Simulation summary

| Formula | Symmetry | System | Functional | Remark | Result | expt. |
|---|---|---|---|---|---|---|
| RhCaSe₃ | Cmcm, orthorhombic | +1% biaxial strain parallel to (001) | r²SCAN-L | - | density of states within about 0.2 eV of the Fermi level 0.594 states/eV per atom | - |
| Fe2PdNi6 | C2/m | - | HISS | - | density of states within about 0.2 eV of the Fermi level 0.288 states/eV per atom; spin polarisation near the Fermi level -28.44 %; largest spin moment on one atom 3.510 μB | - |
| WV₃CN₂ | Imm2, orthorhombic | - | revTPSS | - | density of states within about 0.2 eV of the Fermi level 0.571 states/eV per atom | - |
| In₃ZnCo₄ | P4/mmm, tetragonal | - | OFR2 | - | density of states within about 0.2 eV of the Fermi level 0.626 states/eV per atom | - |
| In₅N₂Sb₃ | Imm2, orthorhombic | under an applied pressure of 1 GPa | DFT (PBEsol) | - | density of states within about 0.2 eV of the Fermi level 0.269 states/eV per atom | - |
| CuCo₅Ni₂ | Cmmm, orthorhombic | - | MS-B86bl | - | density of states within about 0.2 eV of the Fermi level 0.844 states/eV per atom; spin polarisation near the Fermi level -65.68 %; largest spin moment on one atom 1.838 μB | - |
| Pt₂CoFe₃ | P2/m, monoclinic | - | DFT (LDA) | - | density of states within about 0.2 eV of the Fermi level 0.676 states/eV per atom; spin polarisation near the Fermi level -34.49 %; largest spin moment on one atom 2.735 μB | - |
| Nb₃S₄Se₂ | P3m1, trigonal | - | rev-vdW-DF2 | - | density of states within about 0.2 eV of the Fermi level 0.934 states/eV per atom | - |
| Pt5Ni2 | I4/mmm | +1% uniaxial strain along [110] | DFT (PBEsol) | - | density of states within about 0.2 eV of the Fermi level 1.728 states/eV per atom; spin polarisation near the Fermi level -14.16 %; largest spin moment on one atom 0.591 μB; energy relative to the unstrained cell 0.789 meV/atom; uniaxial stress, positive in tension 1.846 GPa | - |
| rock-salt NbC | Fm-3m | -0.8% biaxial strain in the (110) plane | DFT (r2SCAN) | - | density of states within about 0.2 eV of the Fermi level 0.348 states/eV per atom; mean Fermi velocity 8.474 10⁵ m/s; energy relative to the unstrained cell 2.860 meV/atom; mean in-plane stress, positive in tension -5.294 GPa | - |
| Sn₆CO₂ | P3̄1m, trigonal | - | DFT (r2SCAN) | - | density of states within about 0.2 eV of the Fermi level 0.344 states/eV per atom | - |
| Ti | P6/mmm, hexagonal | [112̄0], [11̄00] shear strain component = +3.6% | DFT (PBEsol) | - | density of states within about 0.2 eV of the Fermi level 1.001 states/eV per atom; mean Fermi velocity 2.233 10⁵ m/s; energy relative to the unstrained cell 3.862 meV/atom; shear stress 2.075 GPa | - |
| Sn₄PtIrCaSr | Amm2, orthorhombic | +0.5% biaxial strain parallel to (001) | hybrid DFT (HSE06) | - | density of states within about 0.2 eV of the Fermi level 0.306 states/eV per atom; energy relative to the unstrained cell 0.734 meV/atom; mean in-plane stress, positive in tension 0.947 GPa | - |
| PbInHg | C2/m, monoclinic | - | hybrid DFT (HSE06) | - | density of states within about 0.2 eV of the Fermi level 0.373 states/eV per atom | - |
| Fe₂AsI | R3m, rhombohedral | under an applied pressure of 1.5 GPa | rev-vdW-DF2 | - | density of states within about 0.2 eV of the Fermi level 0.881 states/eV per atom; mean Fermi velocity 1.590 10⁵ m/s; spin polarisation near the Fermi level 52.98 %; largest spin moment on one atom 2.013 μB | - |
| CSi7 | P-4m2 | +3% uniaxial strain along [110], other dimensions held | DFT (PBEsol) | - | density of states within about 0.2 eV of the Fermi level 0.054 states/eV per atom; energy relative to the unstrained cell 8.380 meV/atom; uniaxial stress, positive in tension 5.170 GPa | - |
| Al₅FeHf | P4/mmm, tetragonal | -3.6% biaxial strain parallel to (110) | rMS-RPBEl | doubtful: the average over energy may be far from the value at the Fermi level itself, and can even change the other way | density of states within about 0.2 eV of the Fermi level 0.380 states/eV per atom | - |
| Au₇Ru | Fm3̄m, cubic | in the unit cell of RuIr₇ | LDA (VWN) | - | density of states within about 0.2 eV of the Fermi level 0.660 states/eV per atom; largest spin moment on one atom 0.000 μB | - |
| Sn₄CdS₂Te₃ | I4/mmm, tetragonal | - | hybrid DFT (HSE06) | - | density of states within about 0.2 eV of the Fermi level 0.182 states/eV per atom | - |
| ReCoAs₂ | P6₃/mmc, hexagonal | - | hybrid DFT (HSE06) | - | density of states within about 0.2 eV of the Fermi level 0.373 states/eV per atom; shear modulus (Hill average) 67.24 GPa; Young's modulus (Hill average) 181.6 GPa; elastic constant C11 239.1 GPa; elastic constant C12 177.1 GPa; elastic constant C13 175.0 GPa | - |
| Cu₂Ba₂PSbF₂ | P4mm, tetragonal | - | vdW-DF-cx | - | density of states within about 0.2 eV of the Fermi level 0.356 states/eV per atom | - |
| Pt₂TaS₂Se₄ | P3m1, trigonal | - | rev-vdW-DF2 | - | density of states within about 0.2 eV of the Fermi level 0.290 states/eV per atom | - |
| YS | Fm3̄m, cubic | in the unit cell of LaS | hybrid DFT (HSE06) | - | density of states within about 0.2 eV of the Fermi level 0.516 states/eV per atom; mean Fermi velocity 7.982 10⁵ m/s; shear modulus (Hill average) 24.36 GPa; Young's modulus (Hill average) 60.64 GPa; elastic constant C11 90.46 GPa; elastic constant C12 14.11 GPa | unstrained YS (Fm-3m): shear modulus = 48.88 GPa (single crystal, isotropic average of ultrasonic single-crystal elastic constants), Young's modulus = 125.5 GPa (single crystal, isotropic average of ultrasonic single-crystal elastic constants), C11 = 250 GPa, C12 = 20 GPa |
| Al₄Ir₂Fe | I4/mmm, tetragonal | in the unit cell of FeCo₂Al₄ | vdW-DF | - | density of states within about 0.2 eV of the Fermi level 0.239 states/eV per atom; largest spin moment on one atom 0.000 μB | - |